* Mo6SiAs (space group Pm-3): GGA-PBEsol computed electronic band gap 0.00 eV
* AlGa2PSb2 (space group P3m1, #156), +1.5% axial strain in the [1-100] direction: HSE06 hybrid DFT computed electronic band gap 0.00 eV
* AuInO4Ra2 (space group P4/mmm, #123), -0.75% isotropic strain within the (110) plane: DFT-LDA computed electronic band gap 1.13 eV
* CIn2Ru2Y (space group P4/mmm, #123): r2SCAN meta-GGA computed electronic band gap 0.00 eV
* Li2O (space group Fm-3m), +3% uniaxial strain along [001]: DSH computed electronic band gap 8.83 eV [experimental value: unstrained Li2O (Fm-3m): band gap = 8.0 eV (single crystal)]
* Pt2CuAl (space group Pmmm): HISS computed electronic band gap 0.00 eV
* Mo2SSe5W (space group Cm, #8): HSE06 hybrid DFT computed electronic band gap 1.45 eV
* MgSe2 (space group Pnnm): DFT-LDA computed electronic band gap 0.96 eV
* Al3As5BGa (space group R3m, #160), -0.75% isotropic strain within the (0001) plane: MVS computed electronic band gap 0.92 eV
* Al3PSb2 (space group P3m1), +1.6% uniaxial strain along [0001]: LC-ωPBE computed electronic band gap 5.41 eV
* AlIr2Ti (space group Fm-3m, #225): AM05 computed electronic band gap 0.00 eV
* β-O3Te: SOGGA11-X computed electronic band gap 5.13 eV [experimental value: band gap = 3.25 eV (VF3-type rhombohedral (phase I, beta-O3Te), powder)]
* AgZn2Zr (space group Amm2, #38), cell parameters taken from MgZrZn2: GGA-PBEsol computed electronic band gap 0.00 eV
* Ag2ScY3 (space group P4/mmm, #123): SG4 computed electronic band gap 0.00 eV
* B2CaO6Y (space group R-3, #148): rMS-RPBEl computed electronic band gap 0.00 eV
* Al2SSeTe (space group Cc, #9): GW (G0W0 from HSE06) computed electronic band gap 3.85 eV
* CuGaC4N4 (space group P-43m), +1.5% uniaxial strain along [111], other dimensions held: HSE06 hybrid DFT computed electronic band gap 4.66 eV
* ordered Ge0.625Si0.375 (space group R3m, #160), +2.4% axial strain in the [11-20] direction: HSE06 hybrid DFT computed electronic band gap 0.84 eV
* F6HfLiRb (space group P312, #149): DD-r2SCANH+SOC computed electronic band gap 13.45 eV
* MgO2 (space group Pa-3, #205), +3% axial strain in the [001] direction: HSE06 hybrid DFT computed electronic band gap 6.42 eV [experimental value: MgO2 (Pa-3): optical gap = 4.41 eV (nanostructure, UV-Vis absorption)]
* coesite (O2Si), -0.5% isotropic strain within the (010) plane: r2SCAN+D4 computed electronic band gap 6.57 eV [experimental value: unstrained O2Si (hexagonal, P3121): band gap = 8.9 eV (direct)]
* RbKZn2P2 (space group P-3m1): r2SCANh+SOC computed electronic band gap 1.67 eV
* chalcopyrite AgAlSe2 (space group I-42d, #122): HSE06 hybrid DFT computed electronic band gap 2.33 eV [experimental value: band gap = 2.55 eV (chalcopyrite)]
* chalcopyrite CuInS2 (space group I-42d): B3LYP computed electronic band gap 1.43 eV [experimental value: band gap = 1.5 eV (chalcopyrite, 298 K)]